Calculated properties

| crystal | space group | case | functional | remark | result | experimental value |
|---|---|---|---|---|---|---|
| monoclinic InGaO3 (100) surface | - | film 6.4 angstroms in thickness | GGA-PBE | doubtful: it includes the strain energy of another functional's geometry | surface energy σ 0.3 J m-2 | - |
| CoNi2Si6 | P-3m1 | Al substituting for Si (next to 3 Co, 1 Ni and 6 Si), 1 in 24 | GGA-PBEsol | - | a-axis length 3.790 Å; c lattice constant 9.262 Å; mean dopant-site bond length (CN = 10) 2.538 Å; ΔV_atom/V_atom 0.602 % | - |
| ordered Zn0.75Cd0.25Te | Pm-3m | - | r²SCAN | - | E_f -0.2 eV per atom | - |
| Al2SeS | - | Cd substituting for Al (next to 1 Al and 3 S) in a sheet, 4.17% Cd | GGA-PBEsol | - | calculated largest gap near EF 1.408 eV; calculated ε(lowest unoccupied) − ε(highest occupied) 0.330 eV | - |
| β-Si3N4 | P63/m | (0001) surface, 5.9 Å film | HSE | - | calculated minimum direct band gap 3.508 eV | bulk Si3N4 (γ, spinel, Fd-3m): band gap = 5.05 eV |
| WMo3Te8 | Pmm2 | - | DFT-LDA | doubtful | hole effective mass (harmonic mean over directions) 0.673 mₑ | - |
| Cr3Si (110) surface | Fm-3m | film 8.0 angstroms in thickness | vdW-DF-cx | doubtful | net magnetization 0.4 μB/atom | - |
| B3NP2 | Imm2 | (100) surface, 6.0 Å film | vdW-DF-cx | - | electron affinity 4.7 eV | - |
| ordered Zr0.25Ti0.75N | Pm-3m | neutral Zr-on-Ti antisite, relative to the pure elements, supercell of 32 atoms | MACE-MPA-0 (machine-learned potential) | - | formation energy E_f 0.1 eV | - |
| HgZn4Se4Te | Imm2 | - | SevenNet-l3i5 (machine-learned potential) | without LO-TO splitting | maximum zone-center phonon frequency (no LO-TO splitting) 201 cm^-1 | - |
| ordered In0.5Al0.5P0.5Sb0.5 | P3m1 | neutral In-on-Al antisite, supercell of 36 atoms | GGA-PBEsol | - | mean outward displacement of first-shell atoms from the defect site 0.125 Å; largest atomic shift in the host crystal 0.129 Å | - |
| Al6As2PSb3 | Pmm2 | - | GGA-PBE | - | hole effective mass (harmonic mean over directions) 0.291 mₑ; mixing enthalpy with respect to Pmm2 Al2AsSb and Pmm2 Al2PSb 0.855 meV atom⁻¹ | - |
| Sn2SeS3 | P-3m1 | - | PBE+D3(BJ) | - | electron effective mass m* 0.42 mₑ | - |
| Li4MgHg2Ge | R3m | Ag substituting for Hg (8-fold site), 1 of 8 replaced | GGA-PBEsol | - | energy of substitution 0.3 eV | - |
| WMoIrCo5 | Amm2 | - | vdW-DF-cx | - | near-Fermi-level density of states (DOS, window half-width ≈ 0.4 eV) 0.920 states/eV per atom; electron spin polarization in an energy window around EF -1.11 %; largest local magnetic moment (spin contribution) 0.508 μ_B | - |
| Li2Ag (11-20) surface | R3m | film 4.4 angstroms in thickness | GGA-PBEsol | doubtful: it includes the strain energy of another functional's geometry | surface energy σ 0.6 J m-2 | - |
| TaWSi4 | Cmmm | neutral Si-site vacancy (next to 5 Si, 3 Ta and 2 W), supercell of 36 atoms | GGA-PBEsol | - | near-Fermi-level density of states (DOS, window half-width ≈ 0.4 eV) 0.339 states/eV per atom | - |
| MnCoB4 (110) surface | Pmm2 | film 9.4 angstroms in thickness | GGA-PBEsol | - | mean distance to the closest neighbouring atom 1.824 Å; height difference between the highest and lowest nuclei in the film 7.717 Å; min. internuclear distance 1.680 Å | - |
| Sn2Si4CGe5 | P1 | Bi substituting for Sn (site 1 of 2), 1 of 4 replaced | GGA-PBE | - | a-axis length 3.960 Å; unit-cell parameter b 6.897 Å; c lattice constant 10.60 Å; average nearest-neighbor distance at the doped site 2.402 Å; ΔV_atom/V_atom 1.448 % | - |
| ScInO3 | R-3 | - | HSEsol | - | calculated band gap Eg 4.7 eV | - |
| rocksalt KH (110) surface | - | film 4.0 angstroms in thickness | rev-vdW-DF2 | - | ionization potential (IP) 3.6 eV | - |
| ordered Hf0.5Zr0.5O2 | - | slab model of the (001) surface, ~8 Å slab cut parallel to the {101} planes of the tetragonal parent structure | GGA-PBEsol | - | calculated minimum direct band gap 3.371 eV | - |
| InGa2SbAs2 (11-20) surface | P3m1 | film 4.3 angstroms in thickness | GGA-PBE | - | surface energy σ 0.3 J m-2 | - |
| CaCd2P2 (11-20) surface | P-3m1 | film 8.5 angstroms in thickness | GGA-PBEsol | - | surface energy σ 0.8 J m-2 | - |
| Mg2H2O3 | P-3m1 | freestanding sheet, 1-layer | rev-vdW-DF2 | - | electron affinity 1.6 eV | - |
| HfNI | R-3m | - | PET-OMat-S+D3(BJ) (machine-learned potential) | - | volume per atom 20 Å³ per atom | - |
| HfO2 (100) surface | P4_2/nmc | film 10.7 angstroms in thickness | GGA-PBEsol | - | electron affinity 2.0 eV | HfO2 (phase not stated): electron affinity = 2.7 eV |
| YNbO4 | P2/c | Ca substituting for Y, 1 of 4 replaced | GGA-PBE | doubtful | total spin moment per cell 0.000 μ_B; largest local magnetic moment (spin contribution) 0.000 μ_B | - |
| rocksalt KI (001) surface | - | film 10.5 angstroms in thickness | HSE06@PBE | - | calculated band gap Eg 4.9 eV | bulk KI (rocksalt, Fm-3m): band gap = 6.0 eV |
| HfSiO4 | P2 | - | MACE-MPA-0 (machine-learned potential) | - | volume per atom 17 Å³ per atom | HfSiO4 (I41/amd): volume = 10.73 Å³/atom (diffraction) |
| zinc-blende GaAs | F-43m | - | SCAN | - | volume per atom 23 Å³ per atom | volume = 22.59 Å³/atom (diffraction) |
| PtCu4 (10-11) surface | R-3m | film 9.0 angstroms in thickness | DFT-LDA | - | near-Fermi-level density of states (DOS, window half-width ≈ 0.2 eV) 0.415 states/eV per atom | - |